DFT results

Task: estimate the DFT (r2SCAN) result for Ti₃VB₄ (space group Cm) (+0.75% uniaxial strain parallel to [100]).
Answer: average volume per atom 10 A^3/atom

Q: What does hybrid DFT (HSE06) give for Ba3ZnSe4 (space group R-3c)?
A: The E_onset (α = 10 μm⁻¹) is 3.522 eV, the reflectivity R(λ = 589 nm) is 16.46 %, the n(589 nm) is 2.365, the extinction coefficient κ (λ = 589 nm) is 0.000, the n(193 nm) is 2.408 and the extinction coefficient κ (λ = 193 nm) is 1.847.

Task: estimate the TPSS result for BaPbSn₂O₆ (space group Pmm2).
Answer: effective mass of electrons 0.24 m_e

Task: estimate the DFT (PBEsol) result for GaAl₃P₃Sb (space group R3m).
Answer: lowest zone-centre optic mode frequency (negative when imaginary) 86.18 cm^-1

Q: What does DFT (PBEsol) give for Rb₂K₂ZnBi₂ (space group R-3m) (in the Cs₂K₂ZnBi₂ lattice)?
A: The Hill-averaged shear modulus GH is 4.56 GPa, the VRH-averaged elastic modulus E is 11.81 GPa, the elastic tensor component C11 is 18.00 GPa, the elastic tensor component C12 is 5.14 GPa and the elastic tensor component C13 is 3.54 GPa.

Task: estimate the hybrid DFT (HSE06) result for Nb₃Mo₅ (space group Imm2).
Answer: calculated band gap 0.0 eV

Q: What does DFT (PBEsol) give for AgBiSe2 (space group R3m)?
A: The average volume per atom is 30 A^3/atom.
As measured, AgBiSe2 (R-3m) has a volume of 24.77 Å³/atom (diffraction).

Q: What does DFT (r2SCAN) give for La₄CuAg₅ (space group Amm2)?
A: The DOS within ~0.2 eV of EF is 0.828 states/eV per atom, the Hill-averaged shear modulus GH is 13.11 GPa, the VRH-averaged elastic modulus E is 36.28 GPa, the Hill-averaged Poisson ratio is 0.384, the aggregate compressional wave velocity VP is 3.054 km/s and the transverse elastic wave velocity in the polycrystal is 1.324 km/s.

Task: estimate the hybrid DFT (HSE06) result for lanthanum zirconate pyrochlore (ε_biax = +2.4% in the (111) plane).
Answer: calculated minimum direct energy gap 5.574 eV, strain-induced change in total energy 15.76 meV/atom and mean biaxial stress (tension positive) 7.087 GPa

Q: What does DFT (PBEsol) give for Cu₂GeSSe₂ (space group Cmc2₁)?
A: The average volume per atom is 20 A^3/atom.

Task: estimate the DFT (LDA) result for Fe5InAl4 (space group P4/mmm).
Answer: DOS within ~0.2 eV of EF 1.208 states/eV per atom, spin polarization near EF -56.99 % and maximum local spin moment 1.762 Bohr magnetons

Task: estimate the DFT (PBEsol) result for CsCrSb₂S₇ (space group C2) (parallel spin alignment).
Answer: a-axis lattice constant 9.351 Å, unit-cell edge length b 10.16 Å, c lattice constant 6.888 Å, density 3.348 g/cc and average nearest-neighbor distance ⟨dNN⟩ 2.467 Å

Task: estimate the DFT (PBEsol) result for GaAl₄AsSb₄ (space group Imm2) (pressure: 4 GPa).
Answer: average volume per atom 26 A^3/atom

Task: estimate the hybrid DFT (HSE06) result for LaYRh2In4 (space group C2/m).
Answer: calculated band gap 0.0 eV

Task: estimate the rVV10 result for C₁₈H₁₄O₂Se₂ (space group P-1).
Answer: average volume per atom 11 A^3/atom

Task: estimate the DFT (r2SCAN) result for Ag2Cu2Al (space group Imm2) (-3% uniaxial strain along [100], other dimensions held).
Answer: DOS within ~0.2 eV of EF 0.257 states/eV per atom and applied uniaxial stress (σ > 0 for tension) -5.999 GPa